1. Zn3Mg3N4 (No. 205): HSE06 calculated minimum vertical gap between the valence and conduction bands 1.97 eV, volumetric mass density 4.59 g/cc
2. VCuAg2Te4 (No. 111): HSE06 calculated minimum vertical gap between the valence and conduction bands 1.26 eV
3. spinel AlFeNiO4 (No. 74): PBE calculated minimum vertical gap between the valence and conduction bands 0.51 eV
4. PtKIO6 (No. 149): HSE06 calculated minimum vertical gap between the valence and conduction bands 3.93 eV
5. BiLaOS2 (No. 11): HSE06 calculated minimum vertical gap between the valence and conduction bands 1.25 eV [observed: BiLaOS2 (layered BiS2-type, P4/nmm): band gap = 1.1 eV (ceramic, 300 K, ultraviolet photoemission)]
6. Na3LuI6 (C2): HSE06 calculated minimum vertical gap between the valence and conduction bands 4.46 eV
7. Tc2NiO5 (No. 9): r2SCAN+U calculated minimum vertical gap between the valence and conduction bands 1.41 eV
8. Fe4YBaO7 (No. 1): r2SCAN+U calculated minimum vertical gap between the valence and conduction bands 1.70 eV
9. Li3CrF6 (P-31c): r2SCAN+U calculated minimum vertical gap between the valence and conduction bands 4.33 eV
10. B1 calcium polonide: HSEsol calculated minimum vertical gap between the valence and conduction bands 2.44 eV, volumetric mass density 6.09 g/cc, energy above the convex hull of competing phases -441 meV/atom [observed: density = 6.04 g/cm³ (halite type)]
11. MgLi2SiSe4 (No. 112): r2SCAN+rVV10 calculated minimum vertical gap between the valence and conduction bands 3.22 eV
12. Tl2SiS3 (P-1): HSE06 calculated minimum vertical gap between the valence and conduction bands 2.94 eV [observed: band gap = 2.6 eV]